crystal & space group & case & functional & result & lab value \\
\hline
monoclinic LaMoO4 & C2/c, #15 & - & HSE06, with a core hole and no reference & site-averaged oxygen 1s XPS binding energy by the HSE06 core-hole method 528.82 eV & - \\
Na2Pt4Sb3 & Cmce & (101) surface & r²SCAN & specific surface energy 0.63 J/m^2 & - \\
monoclinic BaSnS2 & P2_1/c, #14 & - & an optimally tuned hybrid (PBE-based) & optimally tuned short-range exact-exchange fraction 31.4 %; spread of the WF selected for tuning 2.56 Å² & - \\
tetragonal Ca2Ga7Ge & P-4m2, #115 & - & r²SCAN & density 5.28 g/cm3; energy above the convex hull of competing phases 47 meV per atom; cohesive energy 3.16 eV atom⁻¹; density of states at the Fermi energy 0.21 per eV per atom & - \\
hexagonal Cs3AuO & P6_3/mmc, #194 & - & r2SCAN+rVV10 & total magnetic moment per atom 0.00 μB/atom & - \\
LaRhAl6 & P4/mmm & - & isotropic Eliashberg theory in r2SCAN & superconducting critical temperature Tc (isotropic Migdal–Eliashberg, r2SCAN, with any spin–orbit coupling correction) 0.0 K & - \\
rhombohedral Mn3Co4Si & R-3m, #166 & (11-20) face & r²SCAN & specific surface energy 2.44 J/m^2 & - \\
spinel MnFe2O4 & Fd-3m, #227 & - & r²SCAN & K0 171 GPa & bulk modulus = 185 GPa (spinel) \\
dolomite CaMg(CO3)2 & - & - & HSE & theoretical smallest direct band-gap energy Eg,dir 7.68 eV & - \\
tetragonal SrN2 & I4/mmm, #139 & - & r2SCAN+rVV10 & K0 78 GPa & bulk modulus = 78 GPa (298 K, synchrotron powder XRD in a diamond-anvil cell) \\
hexagonal Ti4GeN3 & P6_3/mmc, #194 & - & isotropic Eliashberg theory in r2SCAN & isotropic Eliashberg Tc 3.7 K & - \\
Al4SbAs3 & P-43m & - & r2SCAN+rVV10 & formation enthalpy -0.48 eV atom⁻¹ & - \\